Simulation summary

formula  symmetry  functional  result  experimental value
Rb2NaCuS2  Ibam  r2SCAN+rVV10  ρ$_{calc}$ 3.40 g/cm3; E$_{hull}$ (compound itself excluded from the hull) 44 meV per atom; E$_{coh}$ 3.21 eV/atom  -
BaBrO$_2$(ClO$_2$)  Cm  r2SCAN  E$_{form}$ -0.9 eV/atom  -
Ra$_2$SnO$_4$  I4/mmm  HSE06  theoretical minimum vertical gap between the valence and conduction bands 4.30 eV; ρ$_{calc}$ 8.70 g/cm3; E$_{hull}$ (compound itself excluded from the hull) -39 meV per atom  -
sodium sulfide  P$\bar{6}$2m  r2SCAN  V/N 21 Å3/atom  Na2S (Fm-3m): volume = 23.39 Å³/atom (diffraction)